First-principles data

HISS gives NiGe2 (Pnnm) an atomic volume of 14.9 Å^3/atom.
DFT-PBEsol predicts that TiWRu$_6$Al$_4$ (Pmma, no. 51) (2 + 2 superlattice) has an atomic volume of 13.7 Å^3/atom.
DFT-PBEsol gives IrSi$_2$ (C2/m, no. 12) an atomic volume of 14.7 Å^3/atom.
WC gives MgAuB$_4$ (P6/mmm, no. 191) (2 + 2 superlattice) an atomic volume of 10.0 Å^3/atom.
PET-OMAD-S (machine-learned potential) predicts that ZrRu$_2$Ge$_2$ (I4/mmm, no. 139) has an atomic volume of 16.3 Å^3/atom.
MACE-MPA-0 (machine-learned potential) predicts that rock-salt InSb has an atomic volume of 28.6 Å^3/atom. In the lab, InSb (F-43m) shows a volume of 33.98 Å³/atom (diffraction).
DFT-HSE06 predicts that TiIrRh (P2/m, no. 10) (1 + 1 superlattice) has an atomic volume of 14.2 Å^3/atom.
DFT-PBEsol predicts that CoNiAlSi$_2$ (P2/m, no. 10) (1 + 1 superlattice) has an atomic volume of 12.3 Å^3/atom.
DFT-r2SCAN predicts that Mg4ZnHgAs4 (P3m1) (2 + 2 superlattice) has an atomic volume of 20.8 Å^3/atom.
PET-OMat-S (machine-learned potential) gives Fe2NiAl (F-43m) an atomic volume of 11.7 Å^3/atom.
MS-PBEl gives ceria (CeO2) (Fm-3m) an atomic volume of 13.5 Å^3/atom. When it is measured, the volume is 13.19 Å³/atom (295 K, diffraction).
PET-MAD-S 1.6 (machine-learned potential) predicts that hcp Ta has an atomic volume of 18.5 Å^3/atom. As measured, Ta (P-421m) has a volume of 18.34 Å³/atom (diffraction).
DFT-r2SCAN predicts that Sr4SeSTe2 (Pmm2) has an atomic volume of 33.5 Å^3/atom.
DFT-PBEsol predicts that BaSrAu$_2$Si$_2$ (P$\bar{6}$m2, no. 187) (4 + 4 superlattice) has an atomic volume of 25.0 Å^3/atom.
PBEsol+D3 predicts that CsRbBr2Cl4 (R-3m) (1 + 1 superlattice) has an atomic volume of 30.1 Å^3/atom.
EAM (force field) gives TiNi2Pt2 (P2/m) (1 + 1 superlattice) an atomic volume of 13.5 Å^3/atom.